WxZr1−xS2 (x = 0.95) (space group R3m, #160), chemically disordered alloy
functional: r²SCAN+rVV10
formation energy from the elements: -0.93 eV atom⁻¹

Sc2S1.1Se1.9 (space group Fddd, #70), chemically disordered alloy
functional: r2SCAN
formation energy from the elements: -2.05 eV atom⁻¹

Sr6YMn0.5Sc0.5(BO3)6 (space group P-1, #2), chemically disordered alloy
functional: r²SCAN+U
formation energy from the elements: -3.19 eV atom⁻¹

ordered Ag2Te0.5Se2.5 (space group I4/m, #87)
functional: r2SCAN
formation energy from the elements: -0.08 eV atom⁻¹

CaIrSn (space group P4/nmm, #129)
functional: r²SCAN+rVV10
formation energy from the elements: -0.61 eV atom⁻¹

Zr5ZnSn1.5Sb1.5 (space group P63/mcm), random alloy
functional: r2SCAN
formation energy from the elements: -0.74 eV atom⁻¹

Ag6MnF12 (space group R-3)
functional: r2SCAN
formation energy from the elements: -1.65 eV atom⁻¹

gamma TiAl
functional: r2SCAN
formation energy from the elements: -0.45 eV atom⁻¹
experimental value: formation enthalpy -72.7 kJ/mol

Sr2V0.5Cr0.5O4 (space group I4/mmm), random alloy
functional: r²SCAN+U
formation energy from the elements: -2.94 eV atom⁻¹

CaxY1−xMn2Ge2 (x = 0.75) (space group I4/mmm, #139), chemically disordered alloy
functional: r2SCAN
formation energy from the elements: -0.53 eV atom⁻¹

Zr2Te3 (space group R-3, #148)
functional: r²SCAN+rVV10
formation energy from the elements: -1.08 eV atom⁻¹

Nb0.25Zr0.75B2 (space group P6/mmm), random alloy
functional: r2SCAN
formation energy from the elements: -0.98 eV atom⁻¹

(MgxNi1−x)2Si (x = 0.9285) (space group Fm-3m, #225), chemically disordered alloy
functional: r2SCAN
formation energy from the elements: -0.14 eV atom⁻¹

SnxPt1−xSe2 (x = 0.619) (space group P-3m1, #164), chemically disordered alloy
functional: r²SCAN+rVV10
formation energy from the elements: -0.46 eV atom⁻¹

ZnSiAs0.219P1.781 (space group I-42d), random alloy
functional: r2SCAN
formation energy from the elements: -0.39 eV atom⁻¹

YN1−xSx (x = 0.5) (space group Fm-3m, #225), chemically disordered alloy
functional: r2SCAN
formation energy from the elements: -2.03 eV atom⁻¹

CrSbS3 (space group P21/m, #11)
functional: r²SCAN+rVV10
formation energy from the elements: -0.63 eV atom⁻¹

SnxS1−xO2 (x = 0.619) (space group P42/mnm, #136), chemically disordered alloy
functional: r2SCAN
remark: The cell didn't keep the structure that is given, since its atoms moved up to 1.0 Å from their sites, so its values are those of a distorted form; Its mixing energy is beyond any such alloy's, so the calculation probably failed
formation energy from the elements: -1.37 eV atom⁻¹

HgSbAs (space group C2/m, #12)
functional: r²SCAN+rVV10
formation energy from the elements: 0.11 eV atom⁻¹

(YxSb1−x)2O3 (x = 0.979) (space group Ia-3, #206), chemically disordered alloy
functional: r2SCAN
remark: The cell didn't keep the structure that is given, since the atoms of one kind of site moved 0.13 Å together, so its values are those of a distorted form
formation energy from the elements: -3.81 eV atom⁻¹

BiO(IO3) (space group Pca21)
functional: r²SCAN+rVV10
formation energy from the elements: -0.86 eV atom⁻¹

Zr3O3N2 (space group Cm, #8)
functional: r2SCAN
formation energy from the elements: -2.90 eV atom⁻¹

CoCu3Al4 (space group P4/mmm, #123)
functional: r2SCAN
formation energy from the elements: -0.30 eV atom⁻¹

Zr5Si2.25Ir0.75 (space group P63/mcm, #193), chemically disordered alloy
functional: r2SCAN
formation energy from the elements: -0.80 eV atom⁻¹